Task: estimate the revPBE result for a 2D form of InSb₃S₃Te₃ (remark: doubtful).
Answer: electron affinity 4.72 eV

Task: estimate the GGA-PBEsol result for La substituting for Ba in BaH2 in Pnma (1 in 8).
Answer: substitution energy 0.42 eV

Q: What does PW91 give for a (100) slab of orthorhombic silver indium sulfide (10.5 Å film)?
A: The calculated band gap is 0.94 eV.
In experiments on bulk AgInS2 (Pna21), the band gap is 2.01 eV (10 K, photoluminescence).

Task: estimate the GGA-PBE result for a (11-20) slab of rhombohedral Ag₂In in R3m, #160 (7.6 Å film) (remark: doubtful).
Answer: density of states within about 0.2 eV of the Fermi level 0.301 states/eV per atom

Task: estimate the GGA-PBE result for YScInN3 in I4mm.
Answer: volume 13.2 Å³/atom

Task: estimate the GGA-PBEsol result for the (11-20) surface of InGaPSb in R3m (6.3 Å film) (remark: doubtful: the gap is so narrow that the bands may be crossed or inverted).
Answer: calculated band gap 0.07 eV

Q: What does SevenNet-l3i5 (machine-learned potential) give for the (100) surface of IrPdGe in P4/nmm (9.6 Å film)?
A: The surface energy is 1.26 J/m2.

Q: What does HSE give for the neutral Oᵢ defect in monoclinic InGa₂As₃ in Pm, #6 (24-atom cell)?
A: The calculated widest gap near the Fermi level is 0.927 eV and the calculated gap between filled and empty levels is 0.927 eV.

Task: estimate the optB88-vdW result for chalcopyrite magnesium silicon phosphide.
Answer: volume 21.1 Å³/atom
In the lab, MgSiP2 (I-42d) shows a volume of 20.65 Å³/atom (diffraction).

Q: What does DFT-LDA give for a (100) slab of orthorhombic MnVO₄ in Cmmm, #65 (12.6 Å film)?
A: The net moment is 0.46 μB/atom.

Task: estimate the r²SCAN result for the (11-20) surface of TaNbC2 in P-6m2 (6.0 Å film).
Answer: density of states within about 0.2 eV of the Fermi level 0.401 states/eV per atom

Q: What does GGA-PBEsol give for monoclinic Zn₂CdHg₃S₃Te₃ in Cm, #8?
A: The energy of formation is -0.32 eV/atom.

Task: estimate the GGA-PBEsol result for a (110) slab of orthorhombic Ti₂HgSn in Pmmm, #47 (4.8 Å film).
Answer: surface energy 1.24 J/m2

Q: What does GGA-PBEsol give for the neutral V_Rh defect in tetragonal RuRhAl₂ in P4/mmm, #123 (32-atom cell) (remark: doubtful)?
A: The density of states within about 0.4 eV of the Fermi level is 0.408 states/eV per atom.

Task: estimate the r²SCAN result for cubic YAuPb in F-43m, #216.
Answer: density of states within about 0.4 eV of the Fermi level 0.098 states/eV per atom

Task: estimate the optB88-vdW result for Pt substituting for Ag (site 2 of 2) in Ag3In in Cmmm (under +0.5% of biaxial strain in the (110) plane, 1 in 24).
Answer: density of states within about 0.4 eV of the Fermi level 0.302 states/eV per atom